PbWO3 (space group Pm-3m) was studied in DFT (PBEsol) (remark: without LO-TO splitting), where its top zone-centre optical mode equals 578 cm-1. CaNiGeSi2 (space group I4mm) was studied in hybrid DFT (HSE06) (remark: doubtful: it includes the strain energy of another functional's geometry), where its E_f equals -0.45 eV/atom. Ga2Te3 (space group Imm2) was studied in DFT (r2SCAN) (remark: without LO-TO splitting), where its top zone-centre optical mode equals 227 cm-1. ScNbAl4 (space group F-43m) was studied in hybrid DFT (HSE06), where its polycrystalline P-wave velocity equals 7.962 km/s, its transverse acoustic velocity v_T in polycrystalline form equals 5.017 km/s and its Debye temperature (elastic) equals 643.6 K. B2PAs (space group I-42d) (biaxially strained by -0.8% in the (100) plane) was studied in HLE17, where its calculated E_gap equals 1.88 eV. K2HfF4BrCl (space group Cm) (at 3 GPa) was studied in DFT (r2SCAN), where its static relative permittivity equals 6.6. Within PET-MAD-S 1.6 (machine-learned potential), B3N2P (space group C222) (at 3 GPa) is found to have a cell volume per atom of 7.8 Å^3/atom. MgBiSe2Br (space group C2/m) was studied in DFT (r2SCAN), where its cell volume per atom equals 26.8 Å^3/atom. Within PBEsol+SOC, CuIn2BiSe2 (space group I-4m2) (remark: doubtful: it includes the strain energy of another functional's geometry) is found to have an E_f of -0.17 eV/atom. Cd2PtAg (space group Pmmm) was studied in HISS, where its calculated E_gap equals 0.00 eV. GaAlBNAs2 (space group Cm) was studied in DFT (r2SCAN) (remark: doubtful: the cell and its end members may not have kept one structure), where its ΔH_mix relative to GaB2NAs2 (P3m1) and GaAl2NAs2 (P3m1) equals 91.51 meV per atom. Within AM05, geikielite (MgTiO3) is found to have a cell volume per atom of 10.3 Å^3/atom. In the lab, it shows a volume of 10.26 Å³/atom (diffraction). Ca2Pt5AuAl4 (space group Cmmm) was studied in DFT (r2SCAN), where its volumetric mass density equals 10.52 g/cm³, its mean nearest-neighbor separation equals 2.646 Å, its cell length a equals 5.593 Å, its cell parameter along the b axis equals 9.764 Å, its lattice parameter c equals 7.863 Å and its average distance d_avg from Pt to the 8 nearest atoms equals 2.672 Å. ordered Al0.5Ga0.5Te (space group Cm) was studied in r2SCAN+rVV10 (remark: doubtful: it includes the strain energy of another functional's geometry), where its E_f equals -0.44 eV/atom. MnS2 (space group R-3m) was studied in rVV10, where its cell volume per atom equals 18.7 Å^3/atom. Measurements on MnS2 (Pa-3) find a volume of 18.76 Å³/atom (diffraction). RuW2C2N (space group Amm2) was studied in DFT (PBEsol), where its lowest Γ-point phonon frequency excluding acoustic modes (imaginary reported as negative) equals 34.96 cm-1.